r2SCAN+rVV10 run on hexagonal Ta-Au-Al compound TaAuAl (#194) (remark: doubtful: it includes the strain energy of another functional's geometry) finished: energy of formation = -0.22 eV/atom
DFT-PBEsol run on cubic Ir-Rh-Ag-Ga compound IrRhAgGa (#216) finished: volume = 14.4 Å³/atom
hybrid DFT (HSE06) run on 4H-ZnS (P63mc), +2.4% biaxial strain in the (0001) plane finished: computed smallest direct gap = 3.269 eV; vs lab value: unstrained ZnS (4H, P63mc): band gap 3.85 eV
DFT (r2SCAN) run on cubic sodium palladium hydride Na2PdH6 (#225) finished: energy of formation = -0.24 eV/atom
r2SCAN+D3(BJ) run on monoclinic molybdenum diarsenide (#12), under uniaxial strain of +3% in the [001] direction finished: density of states within about 0.2 eV of the Fermi level = 0.254 states/eV per atom, energy relative to the unstrained cell = 10.56 meV/atom, uniaxial stress, positive in tension = 6.958 GPa
DFT (r2SCAN) run on La2Pt (I4/mcm) finished: density = 8.834 g/cm³, mean distance to the nearest neighbour = 3.131 Å, lattice constant a = 7.175 Å, lattice constant c = 6.907 Å, mean distance from the Pt site to its 10 nearest neighbours = 3.196 Å
DFT (r2SCAN) run on monoclinic zinc nitride ZnN6 (#5), ε_biax = -1.6% in the (001) plane finished: static permittivity = 5.2
DFT-PBEsol run on rhombohedral GeSi13 (#160) finished: hole mass (harmonic mean over directions) = 0.215 m_e, shear modulus (Hill average) = 60.89 GPa, Young's modulus (Hill average) = 149.7 GPa, elastic constant C11 = 180.7 GPa, elastic constant C12 = 52.35 GPa
DFT (LDA) run on trigonal manganese ditelluride (#164) (remark: doubtful) finished: energy of formation = -0.12 eV/atom; vs lab value: MnTe2 (cubic, Pa-3): formation enthalpy -123.4 kJ/mol, or -0.4263 eV/atom (298 K)
rSCAN run on orthorhombic yttrium silver sulfide YAgS2 (#25) finished: density of states within about 0.2 eV of the Fermi level = 0.080 states/eV per atom
DFT-PBEsol run on cubic WMgSrBaO6 (#216) (remark: without LO-TO splitting) finished: top optical phonon = 833 cm-1
DFT-PBEsol run on orthorhombic silicon carbide (#24), ε_biax = -1% in the (001) plane finished: computed band gap = 0.00 eV; vs lab value: unstrained SiC (phase not stated): band gap 2.3 eV (298 K, one of two polymorphs)
AM05 run on cubic ordered Sr0.75Ca0.25S (#221) finished: computed smallest direct gap = 2.356 eV
PBEsol+D3(BJ) run on rhombohedral SiSbSe3 (#148) finished: volume = 24.0 Å³/atom
hybrid DFT (HSE06) run on AgBS2 (I-42d) finished: highest zone-centre vibration of the computed cell = 673.2 cm⁻¹
DFT (r2SCAN) run on tetragonal ordered In0.25Ga0.75N (#115), under uniaxial strain of +0.75% in the [100] direction finished: computed smallest direct gap = 1.198 eV; vs lab value: In0.25Ga0.75N (alloy, P63mc): band gap 2.55 eV (film, 105 nm, 295 K, optical transmission)
PET-OMat-S (machine-learned potential) run on Cs2TiF4Cl2 (C2/m), at 2 GPa (remark: without LO-TO splitting) finished: top optical phonon = 567 cm-1
DFT (LDA) run on Hf4NbMoC6 (C2/m) (remark: doubtful: it includes the strain energy of another functional's geometry) finished: energy of formation = -0.79 eV/atom
hybrid DFT (HSE06) run on tetragonal ordered In0.4Al0.6As (#119), at the lattice parameters of Ga2Al3As5 finished: computed smallest direct gap = 1.792 eV
DFT-PBEsol run on Cs2PdH4 (P42/mnm), +1.2% uniaxial strain along [001] finished: volume = 23.5 Å³/atom
r2SCAN+rVV10 run on hexagonal Ge2Bi2Te5 (#164) (remark: without LO-TO splitting) finished: top optical phonon = 161 cm-1
MACE-MPA-0 (machine-learned potential) run on tetragonal Mg-V-Rh compound Mg3VRh4 (#123) (remark: without LO-TO splitting) finished: top optical phonon = 315 cm-1
DFT-PBEsol run on InGa2Al (R-3m) finished: elastic constant C44 = -1.24 GPa, Drude plasma energy (mean over directions) = 10.49 eV, Drude plasma energy (in the basal plane) = 10.39 eV, Drude plasma energy (along c) = 10.69 eV, resistivity times mean free path, ρλ (mean over directions) = 6.388 10⁻¹⁶ Ω m², resistivity times mean free path, ρλ (in the basal plane) = 6.578 10⁻¹⁶ Ω m²
MACE-MPA-0 (machine-learned potential) run on tetragonal lead hafnium selenide Pb2HfSe4 (#139) finished: energy of formation = -0.67 eV/atom